Computed values

According to rSCAN, PrLaCF (R3m) has a density of states at the Fermi level of 0.439 states/eV per atom, a mean Fermi velocity of 4.557 10⁵ m/s, a spin polarisation near the Fermi level of 19.30 % and a largest spin moment on one atom of 1.870 μB.
According to DFT (PBE), LaKSTe (R3m) has a formation energy of -1.68 eV/atom.
According to DFT (r2SCAN), Ge$_3$C (C2/m) (under biaxial strain of +2% in the (010) plane) has a volume of 17.4 Å³/atom.
According to DFT (PBEsol), TaCrO$_4$ (I4$_1$md) has a hole mass (harmonic mean over directions) of 1.798 m_e and a largest spin moment on one atom of 2.740 μB.
According to PBE+U, La2Ag2Hf3O10 (I4/mmm) has an electron effective mass of 0.60 m_e.
At the PBE0@PBE level, Cd6SeSTe4 (P3) (-2.4% uniaxial strain along [1-100]) shows a theoretical band gap of 1.72 eV.
According to DFT (PBE), ScZn$_2$CuSe$_4$ (I$\bar{4}$2m) (under biaxial strain of -1% in the (001) plane) has a theoretical smallest direct gap of 1.467 eV.
According to PBE0, NbScO$_4$ (P$\bar{4}$m2) (with the lattice vectors of YNbO$_4$) has a theoretical smallest direct gap of 4.039 eV. Measurements on NbScO4 (P2/c) find an optical gap of 4.8 eV (from a fit with excitons, not a Tauc plot, at room temperature, by diffuse reflectance, on a powder).
According to Tersoff (force field), 2H-Ge (uniaxial strain ε = +2.4% along [11$\bar{2}$0]) has an energy relative to the unstrained cell of 5.825 meV/atom and a uniaxial stress, positive in tension of 3.396 GPa.
According to MACE-MPA-0 (machine-learned potential), ordered NbAs$_{0.5}$P$_{1.5}$ (Cm) (uniaxial strain ε = -0.75% along [001]) has a volume of 16.4 Å³/atom.
At the DFT (PBE) level, CuPt$_3$ (Pmmm) (under an applied pressure of 2.5 GPa) shows a theoretical band gap of 0.00 eV.
According to DFT (PBEsol), MoLiInO$_4$ (Cm) has a volume of 17.9 Å³/atom.
According to HSE06@PBE, Sn3S5Se (P3m1) (at 0.5 GPa) has a theoretical smallest direct gap of 1.946 eV.
At the WC level, cubic BAs (F-43m) shows a theoretical smallest direct gap of 3.253 eV. When it is measured, the smallest direct gap is 4.12 eV (zinc blende, 300 K, spectroscopic ellipsometry).
At the DFT (PBEsol) level, Zn$_2$CuAuSi$_2$ (F222) shows a density of states within about 0.2 eV of the Fermi level of 0.317 states/eV per atom.
At the DFT (r2SCAN) level, Pb3HgVP4 (P-43m) (at 8 GPa) (remark: doubtful) shows a density of states within about 0.2 eV of the Fermi level of 0.444 states/eV per atom.
At the PBE+D3(BJ) level, SnZrS$_4$ (P2/m) ([001] axis strained by +2%, remaining dimensions unchanged) (remark: without LO-TO splitting) shows a highest zone-center phonon of 322 cm-1.
At the DFT (PBEsol) level, Al$_2$NiTi (I4/mmm) shows a magnetic moment of 0.00 μB/atom.
According to DFT (PBE), In$_3$NPAs (P3m1) (under biaxial strain of +1.5% in the (0001) plane) has a volume of 24.3 Å³/atom.
At the MACE-MPA-0 (machine-learned potential) level, ordered In$_{0.5}$GaAl$_{0.5}$O$_3$ (Cm) (under biaxial strain of -0.8% in the (001) plane) shows a volume of 11.5 Å³/atom.
At the RPBE level, MnSrO$_3$ (P6$_3$/mmc) (ferromagnetic order) shows a theoretical band gap of 0.32 eV. Experimentally, MnSrO3 (4H hexagonal perovskite, P63/mmc) has a band gap of 2.5 eV (film, UV-Vis transmission).
According to WC, B$_4$AlSbAs$_4$ (Cm) (under +1.5% shear between [010] and [001]) has a hole mass (harmonic mean over directions) of 0.240 m_e.
At the LAK level, Hg$_3$Cd$_3$SSe$_5$ (P3m1) (remark: doubtful: it includes the strain energy of another functional's geometry) shows a formation energy of -0.45 eV/atom.
According to DFT (r2SCAN), Bi$_2$Mg (Cmcm) has a density of 8.584 g/cm³, a mean distance to the nearest neighbour of 3.107 Å, a lattice constant a of 3.417 Å, a lattice constant b of 17.87 Å, a lattice constant c of 5.602 Å and a mean distance from the Mg site to its 12 nearest neighbours of 3.295 Å.